r2SCAN+rVV10 gives Ag₂NiSn in P4/nmm (remark: doubtful: it includes the strain energy of another functional's geometry) a ΔEf of -0.01 eV atom⁻¹.

DFT-r2SCAN predicts that a (101̄1)-oriented surface of Au₂La in P6/mmm (10.8 Å thick layer) has a WF of 3.22 eV.

DFT-r2SCAN gives a neutral Zn interstitial in SSe₅Zn₆ in P3m1 (48-atom simulation cell) (remark: doubtful) a total spin moment per cell of 0.000 Bohr magnetons.

rev-vdW-DF2 gives a 2D sheet of O₄SSn in Pnma (1 layer thick) a ΔEf of -1.40 eV atom⁻¹.

DFT-PBE predicts that the (110) surface of zinc-blende ZnSe in F-43m (10.0 Å film) has an ionization potential (IP) of 5.55 eV. As measured, it has an ionisation energy of 6.82 eV ((110) face, photothreshold).

DFT-PBEsol gives Bi₃Fe₄SbV₄ in P4̄3m a shear sound speed (polycrystalline) of 1.808 km s⁻¹ and a Debye temperature from elastic constants of 239.8 K.

r2SCAN+D3(BJ) gives Br₄Cl₂LaSc in Pm a direction-averaged optical dielectric constant of 3.933 and a directionally averaged long-wavelength refractive index of 1.983.

PET-OMAD-S+D3(BJ) (machine-learned potential) gives a sheet of SnSSe in P2/m (3 layers) a cleavage energy Ecl of 0.58 J/m2.

SCAN gives the (110) surface of zinc-blende CdTe in F-43m (11.7 Å film) (remark: doubtful: it includes the strain energy of another functional's geometry) a surface energy σ of 0.27 J/m2.

rev-vdW-DF2 gives the (010) surface of HfTiO4 in P21212 (5.1 Å film) (remark: doubtful: it includes the strain energy of another functional's geometry) a surface energy σ of 1.34 J/m2.

DFT-PBE gives B33 HfNi in Cmcm a ΔEf of -0.52 eV atom⁻¹. In the lab, HfNi (Cmcm) shows a formation enthalpy of -96.6 kJ/mol (298 K, direct synthesis calorimetry).

DFT-r2SCAN predicts that a (112̄0)-oriented surface of AsGaInSb in R3m (8.8 Å thick layer) has an ionization potential (IP) of 4.95 eV.

DFT-PBE gives Si at the As position (next to 6 Ca and 3 Hg) in As₂Ca₃Hg₃P in P3 (1 of 6 replaced) a cell parameter a of 7.663 Å, a c of 4.294 Å, a mean dopant–neighbour distance over the 9 closest atoms of 3.057 Å and a change in average atomic volume of -0.445 %.

DFT (LDA) predicts that HfSi₂Ti in P2₁/m has a mean density of states in a window of roughly ±0.2 eV centred on EF of 0.285 states/eV per atom.

DFT-PBE predicts that a (010)-oriented surface of GeSnV in Fdd2 (4.5 Å thick layer) has a magnetization M of 0.00 μ_B/atom.

DFT-r2SCAN predicts that O₄TaY in P2₁ has a ΔEf of -3.48 eV atom⁻¹. Experimentally, O4TaY (M' monoclinic, P2/c) has a formation enthalpy of -2067 kJ/mol (powder, 298 K, oxide melt solution calorimetry with literature oxide enthalpies).

DFT-PBEsol predicts that a (100)-oriented surface of Cu₂Ni in Immm (5.0 Å thick layer) (remark: doubtful) has a mean density of states in a window of roughly ±0.2 eV centred on EF of 0.761 states/eV per atom.

DFT-PBE predicts that La at the Y position (10-fold site) in Ir₃Y₅ in P4/ncc (1 of 20 replaced) has a substitution energy of 0.50 eV.

DFT-PBEsol gives a neutral missing Nb atom (site 3 of 5) in C₂N₄Nb₅Ta in P1 (24-atom simulation cell) a mean radial shift ⟨Δr⟩ of the defect's first neighbours (negative if inward) of 0.079 Å and a maximum atomic displacement in the host lattice of 0.122 Å.

DFT-PBEsol predicts that Ta2AsP in Pc has a ΔEf of -0.80 eV atom⁻¹.

DFT (LDA) predicts that Co₃GaTi₂ in P6₃/mmc has a mean density of states in a window of roughly ±0.4 eV centred on EF of 1.274 states/eV per atom.

HSE06@PBE predicts that a (100)-oriented surface of HfO₂ in Pca2₁ (7.9 Å thick layer) has an electron affinity χ of 2.45 eV. As measured, HfO2 (phase not stated) has an electron affinity of 2.5 eV.

rev-vdW-DF2 gives a 2D sheet of Ge₆S₃Se₅Sn₂ in Pm (2L) (remark: doubtful) a me* of 0.79 m_0.

optB86b-vdW gives a neutral missing Mo atom in MoO₄W in P6̄m2 (24-atom simulation cell) a total spin moment per cell of 0.091 Bohr magnetons and a largest local spin magnetic moment μ_spin of 0.021 Bohr magnetons.